Simulation summary

Formula	Symmetry	System	Theory	Result	measured
tetragonal Pb$_3$SnTe$_4$	P4/mmm, tetragonal	gap: own, wavelength: 589, thickness: 500	r²SCAN with independent particles and r²SCANh's gap	variation of the optical absorption onset with polarisation 0.04 eV; linear absorption coefficient at a wavelength of 589 nm 68.25 per μm; photovoltaic efficiency limit for an absorber thickness of 500 nm 24.1 %; ion-clamped dielectric constant within the independent-particle approximation (IPA) 23.75	Sn0.25Pb0.75Te (alloy, Fm-3m): electronic permittivity = 38 (film, 300 K, infrared reflectivity)
rhombohedral MgNi$_4$O$_8$	R-3m, rhombohedral	-	derived from displacements and Berry phases for the dielectric response (r²SCAN+U)	average frequency ω$_{avg}$ of the polar lattice vibrations 432 cm-1	-
hexagonal Mn$_5$Si$_3$	-	-	r2SCAN	noncollinear stabilization energy relative to the most stable collinear configuration 0.0 meV per magnetic atom; energy lowering due to spin noncollinearity with the structure frozen 0.0 meV per magnetic atom; energy lowering from the most stable planar or collinear to a non-coplanar spin structure 0.0 meV per magnetic atom; E(trial's own order) − E(lowest order found, collinear or not) 0.0 meV per magnetic atom; net magnetic moment per magnetic atom with unconstrained spin directions 2.80 μ_B; magnetization allowing for noncollinear spins 1.62 T	-
cubic RuSn	P2$_1$3, cubic	-	r2SCAN	LTC in the direction of easiest heat flow at 300 K from the phonon Boltzmann equation at the r2SCAN level 5.02 W/(m K); r2SCAN gain in phonon thermal conductivity at 300 K with all elements monoisotopic 2.8 %	-